DFT results

formula	symmetry	case	method	remark	result	lab value
(11-20)-oriented ScVNO surface	R3m, no. 160	4.5 Å thick	PET-OMAD-S (machine-learned potential)	-	surface energy 2.0 J/m2	-
Ti2GeNiSi2	C2, no. 5	-	PBEsol	-	density of states within about 0.4 eV of the Fermi level 0.808 states/eV per atom	-
calcium indium nitride (Ca2InN)	Cmcm, no. 63	-	WC	-	volume 21 Å³/atom	volume 22.16 Å³/atom (diffraction)
tantalum niobium nitride (Ta2NbN3)	P-6m2, no. 187	sulfur incorporated on the nitrogen sublattice (S_N) (next to 3 Nb and 3 Ta), 1 of 12 replaced	PBEsol	doubtful: it includes the strain energy of another functional's geometry	substitution energy 2.5 eV	-
MgNSe3	-	neutral selenium-on-magnesium antisite defect (Se_Mg) in a sheet, 30 atoms per supercell, pure elements as reference	LDA	doubtful: it includes the strain energy of another functional's geometry	formation energy 3.4 eV	-
lanthanum platinum gold silicide (La2Pt3AuSi4)	C2, no. 5	neutral vacant lanthanum site (Vac_La) (next to 2 Au, 8 Pt and 8 Si), 30 atoms per supercell, pure elements as reference	PBEsol	-	formation energy 4.9 eV	-
zirconium tin selenide (ZrSn2Se6)	C2/m, no. 12	-	PBE+D3(BJ)	-	lattice constant a 19.99 Å; lattice constant b 3.802 Å; lattice constant c 6.007 Å; density 5.839 g/cm³; mean distance to the nearest neighbour 2.705 Å; β of the conventional cell 91.87 °	-
hafnium zirconate (HfZrO4)	Pmmn, no. 59	-	r2SCAN	doubtful: it includes the strain energy of another functional's geometry	formation energy -3.8 eV/atom	-